Computed values

Rb2K3BaBr6 [C2/m] | r2SCAN+rVV10 | luminous transmittance T_lum for a 10 nm thin film: 95 % | width of the photon-energy range with hyperbolic dispersion: 0.49 eV | average imaginary part of the interband relative permittivity (800–2500 nm): 0.53
La₂Cu₂Ag [Cmmm] | r²SCAN | second-order elastic constant C11: 89.3 GPa | second-order elastic constant C12: 54.6 GPa | second-order elastic constant C13: 52.2 GPa | second-order elastic constant C22: 71.7 GPa | second-order elastic constant C23: 42.4 GPa | second-order elastic constant C33: 74.6 GPa
lanthanum aluminium oxide [P1̄] | r²SCAN | average volume per atom: 13.9 Å3/atom [experimental value: LaAlO3 (Pm-3m): volume 11.11 Å³/atom (diffraction)]
BaLa₂WO₇ [P2₁/c] | r²SCAN | electron effective mass along b: 1.4 mₑ | effective mass of electrons at an angle of 6° to the crystallographic c axis: 5.7 mₑ | me* (6° from a*): 15 mₑ